First-principles data

According to PET-OMat-S (machine-learned potential), MgHg₄STe₄ (I4̄m2) (under 4.5 GPa) has an atomic volume of 31.1 Å^3/atom.
According to MS-PBEl, MgSb₂O₆ (P3̄1m) has an atomic volume of 12.1 Å^3/atom. When MgSb2O6 (P42/mnm) is measured, the volume is 10.97 Å³/atom (diffraction).
At the PET-OMAD-S (machine-learned potential) level, GaB₃Sb₂As₂ (Cm) (+1% strain applied along the [010] axis) shows a strain energy of 0.838 meV/atom and a uniaxial stress (tension positive) of 1.427 GPa.
According to DFT-PBEsol, SrPdF₆ (Fm3̄m) has a lowest zone-centre optic mode frequency (negative when imaginary) of -39.62 cm-1, a direction-averaged optical dielectric constant of 2.276, a directionally averaged long-wavelength refractive index of 1.509 and a double refraction (ne − no) of 0.000.
According to HISS, Ca₂NiPt₃ (R3̄m) has a lowest zone-centre optic mode frequency (negative when imaginary) of 74.81 cm-1.
At the HISS level, WZnAl₂ (I4̄m2) (under 5 GPa) shows a lowest zone-centre optic mode frequency (negative when imaginary) of 154.6 cm-1.
According to HSE12s+SOC, cubic perovskite BaMoO₃ (Pm3̄m) has a lowest zone-centre optic mode frequency (negative when imaginary) of 148.8 cm-1.
At the DFT-PBEsol level, SrIrZn₂ (R3m) shows a density of states within about 0.2 eV of the Fermi energy of 0.482 states/eV per atom, a mean magnitude of the group velocity on the Fermi surface of 4.201 10⁵ m/s, a Voigt–Reuss–Hill shear modulus of 25.58 GPa, a Young's modulus (Voigt–Reuss–Hill average) of 68.15 GPa, an elastic modulus C11 of 147.3 GPa and an elastic modulus C12 of 85.35 GPa.
At the DFT-HSE06 level, AgPdGa (P6̄m2) shows a density of states within about 0.2 eV of the Fermi energy of 0.268 states/eV per atom and a mean magnitude of the group velocity on the Fermi surface of 11.38 10⁵ m/s.
At the MACE-MPA-0 (machine-learned potential) level, CaSb₂ZrO₆ (R3) shows a lowest zone-centre optic mode frequency (negative when imaginary) of 55.96 cm-1.
According to WC, Sr₇CaAs₄ (R3m) has an enthalpy of formation of -0.93 eV atom⁻¹.
According to DFT (LDA), KLaS₂ (P6₃/mmc) (remark: without LO-TO splitting) has a highest-frequency Γ mode without LO–TO splitting of 273 cm-1.
According to r²SCAN+D3(BJ), Ti₂TeSe₅ (Pm) has a theoretical density of 5.634 g/cm3, a mean nearest-neighbor separation of 2.509 angstrom, an a-axis length of 5.353 angstrom, a b-axis length of 3.577 angstrom, a lattice constant c of 9.583 angstrom and an angle β between the conventional lattice vectors a and c of 96.76 deg.
At the DFT-r2SCAN level, CrCu₃As₂ (P4̄m2) shows a theoretical bandgap of 0.00 eV.
According to DFT-HSE06, TaNbBi2O10 (Amm2) has a theoretical smallest direct gap of 3.174 eV, a Voigt–Reuss–Hill shear modulus of 19.89 GPa, a Young's modulus (Voigt–Reuss–Hill average) of 54.67 GPa, a VRH Poisson's ratio of 0.374, a longitudinal acoustic velocity (polycrystalline average) of 4.196 km s⁻¹ and a transverse acoustic velocity vT in polycrystalline form of 1.882 km s⁻¹.
At the DFT-r2SCAN level, SrTi₂Ir₃ (P4/mmm) (cell parameters taken from LaTi₂Ir₃) shows a lowest zone-centre optic mode frequency (negative when imaginary) of 63.91 cm-1.
According to SCAN, CdZn2S3 (I-4m2) (+0.75% biaxial strain in the (001) plane) has a CBM effective mass of 0.18 m₀.
According to DFT-PBEsol, HfPdNi₂Ge₂ (P4mm) (+3% biaxial (001) strain at constant perpendicular cell length) has a strain energy of 23.82 meV/atom and an avg. in-plane stress (+ = tension) of 8.241 GPa.
At the AM05 level, Ba₂AlNbO₆ (Fm3̄m) (remark: doubtful) shows a hole effective mass (harmonic mean over directions) of 1.214 m₀.
According to DFT-HSE06, Ni₇Al (I4/mmm) (ε_biax = +0.75% in the (100) plane) has a theoretical bandgap of 0.00 eV.
At the MGGAC level, MnGa2Se4 (I-42m) shows a highest spin magnetic moment among all atomic sites of 4.393 μ_B. In the lab, MnGa2Se4 (I-4) shows an ordered moment of 4.8 μB (for Mn, neutron powder diffraction at 4.2 and 3 K).
According to N12-SX, CaAlBiO (P6₃mc) has a theoretical smallest direct gap of 1.600 eV.
At the optPBE-vdW level, Sc₄Zn₃Ga (R3̄m) shows an enthalpy of formation of -0.46 eV atom⁻¹.
According to DFT-PBEsol, ScAgSe₂ (P3m1) has a K0 of 68 GPa.
At the DFT-HSE06 level, CoBiS (Pmn2₁) shows a K0 of 105 GPa.
According to DFT-PBEsol, LaIrAl₃ (I4mm) has an atomic volume of 19.8 Å^3/atom.
According to DD-RSH-CAM, Se2S (C2) has a theoretical bandgap of 2.85 eV.
According to AM05, MgZn₃Te₄ (R3m) has a lowest zone-centre optic mode frequency (negative when imaginary) of 27.30 cm-1.
At the PET-OMAD-S (machine-learned potential) level, Zr₃B₄ (Immm) shows a K0 of 183 GPa.
According to DFT-PBEsol, KRb₂InF₄ (Pm) has a hole effective mass (harmonic mean over directions) of 1.080 m₀.
According to DD-r²SCANH, CaMgTl₂BrCl₅ (P1) (under 1 GPa) has a theoretical bandgap of 5.69 eV.
According to DFT (LDA), C38-type MnAlGe (under 20 GPa) has a density of states within about 0.2 eV of the Fermi energy of 0.598 states/eV per atom, a spin polarisation near the Fermi level of -41.21 % and a highest spin magnetic moment among all atomic sites of 1.750 μ_B. When MnAlGe (P4/nmm) at ambient pressure is measured, the ordered moment is 1.4 μB (powder, for Mn, neutron diffraction).